ordered BaAl0.5Ga1.5Te4 (P-42m) by r²SCAN => V/N 35.8 Å³ per atom
HgBe3S3Se (R3m) by PBEsol+D3(BJ) => ΔEf -0.76 eV atom⁻¹
BiAsSe3 (R3m), at 1 gigapascals by sX-LDA => V/N 24.0 Å³ per atom
La2InTe (Cmcm) by r2SCAN+D4 => V/N 33.5 Å³ per atom
BaPtAu4 (Cmmm) by DFT-LDA => V/N 20.4 Å³ per atom
Ba2B2S5 (P1) by r²SCAN (remark: doubtful: the result may have an error that comes from the set-up or the analysis) => average distance from Ba to its 8 nearest neighbors 3.256 Å
ScTiAuGa (P4mm), cell parameters taken from ScTiIrGa by HSE12 => theoretical E_gap 0.00 eV
TaMn4Ru (F-43m) by GGA-PBEsol (remark: without LO-TO splitting) => top zone-centre optical mode 313 cm^-1
GaAl2PAs2 (I-4m2) by PET-MAD-S 1.6 (machine-learned potential) => ΔEf -0.59 eV atom⁻¹
CdAlSiN3 (P21) by optB88-vdW (remark: doubtful: it includes the strain energy of another functional's geometry) => ΔEf -1.06 eV atom⁻¹
Sb3GaS3Se3 (R3), on the lattice of In3GaS3Se3 by GGA-PBEsol (remark: without LO-TO splitting) => top zone-centre optical mode 302 cm^-1
Ca2AuBi (Immm) by optB88-vdW => V/N 27.0 Å³ per atom
Swarts reagent (Ama2), at 1.5 gigapascals by r2SCAN+D3(BJ) (remark: without LO-TO splitting) => top zone-centre optical mode 573 cm^-1
CaBeZnTe3 (P3m1) by HSE => ΔEf -0.75 eV atom⁻¹
Zn2Cd2SeTe3 (C2) by rev-vdW-DF2 => theoretical E_gap 0.63 eV
Pd3Au (I4/mmm), -0.75% biaxial strain in the (100) plane by GGA-PBEsol => V/N 15.1 Å³ per atom
wurtzite MgSe (P63mc), -0.75% biaxial strain in the (11-20) plane by BEEF-vdW => theoretical direct gap Eg,dir 2.705 eV [measured: unstrained MgSe (zinc blende, F-43m): band gap = 4.05 eV (300 K)]
CuAl5O8 (F-43m) by r²SCAN => theoretical E_gap 1.34 eV
Y2SiMoO8 (I-4), (001) plane strained biaxially by +2.4% by r²SCAN => V/N 11.9 Å³ per atom
K2SrSnTe4 (I-42m) by PET-MAD-S 1.6 (machine-learned potential) => V/N 36.9 Å³ per atom
Sr2CdTeO6 (Fm-3m), on the lattice of Ba2CdTeO6 by r2SCAN0 => theoretical direct gap Eg,dir 3.992 eV [measured: unstrained Sr2CdTeO6 (P21/c): band gap = 3.8 eV (powder, diffuse reflectance)]
MgVSi (P4/nmm), at 4 gigapascals by HSE12s+SOC => average DOS within approximately ±0.2 eV of the Fermi level 0.422 states/eV per atom
Fe7Al2 (P-3m1), at 3 gigapascals by CHGNet 0.3.0 (machine-learned potential) => V/N 11.5 Å³ per atom
TaCr2 (Fd-3m), +2.25% biaxial strain in the (111) plane by LDA+SOC => V/N 13.3 Å³ per atom [measured: unstrained TaCr2 (P63/mmc): volume = 14.11 Å³/atom (diffraction)]
ScAlN2 (Pmc21) by rev-vdW-DF2 (remark: doubtful: it relaxed to a cell whose proportions differ from the given one's by over 8%) => theoretical direct gap Eg,dir 2.945 eV
CoBi2O6 (P-31m), +1.6% uniaxial strain parallel to [0001] by SevenNet-l3i5 (machine-learned potential) (remark: without LO-TO splitting) => top zone-centre optical mode 496 cm^-1
caesium germanium bromide (Pnma) by r²SCAN => ΔEf -1.31 eV atom⁻¹
HfTaNbC3 (P3m1), +1.2% biaxial strain in the (11-20) plane by r²SCAN => room-temperature resistivity 27.7 μΩ cm
SrCaZn (P4/nmm) by HSE => theoretical E_gap 0.00 eV
Pt2CuAl4 (P4/mmm) by PET-MAD-S 1.6 (machine-learned potential) => elastic stiffness constant C44 73.84 GPa, isotropic Poisson ratio (VRH) 0.331, longitudinal wave velocity of the polycrystalline aggregate 4.798 km s⁻¹, aggregate shear-wave velocity VS 2.410 km s⁻¹, Debye temperature ΘD from the average sound velocity 324.6 K
ZrPdPt7 (Fmm2) by r2SCAN+SOC => ΔEf -0.51 eV atom⁻¹
Na2AuCoO4 (Cm), (100) plane strained biaxially by -0.75% by GGA-PBEsol (remark: doubtful: it relaxed to a cell whose proportions differ from the given one's by over 8%) => total magnetic moment per atom 0.00 μB/atom